First-principles data

| crystal | theory | bulk modulus [GPa] | experiment |
|---|---|---|---|
| 1T-TiSe$_{2}$ | r2SCAN, Reuss's bound, as under hydrostatic pressure | 18 | - |
| gamma-Ge$_{3}$N$_{4}$ | rVV10 | 196 | bulk modulus = 295 GPa (powder, high-pressure equation of state) |
| α-Mg$_{3}$Bi$_{2}$ | HSE06+D3 | 48 | bulk modulus = 37 GPa (trigonal CaAl2Si2-type, 300 K, equation of state fit to powder XRD) |
| body-centered cubic K | vdW-DF3-opt2 | 4 | bulk modulus = 3.1 GPa (isothermal, static compression) |